Cd3PBrI2 in Pm by r2SCAN+SOC → atomic volume 35.5 Å³ per atom
MgZn7Si4 in P-43m by DFT (r2SCAN) → atomic volume 17.1 Å³ per atom
NaAgLiRhH6 in F-43m by r2SCAN+D3(BJ)-ATM → atomic volume 8.7 Å³ per atom
K2SeSO5 in P1 by MACE-MPA-0 (machine-learned potential) → atomic volume 21.1 Å³ per atom
SnSiO4 in Cmmm by r2SCAN+rVV10 → atomic volume 9.8 Å³ per atom
Zr3In in Pmmm by DFT (r2SCAN) → atomic volume 22.6 Å³ per atom; vs experiment: Zr3In (Pm-3m): volume 22.18 Å³/atom (diffraction)
YZr2B6 in P6/mmm by DFT (r2SCAN) → atomic volume 10.8 Å³ per atom
LuCuOS in R-3m by DFT (r2SCAN) → atomic volume 14.7 Å³ per atom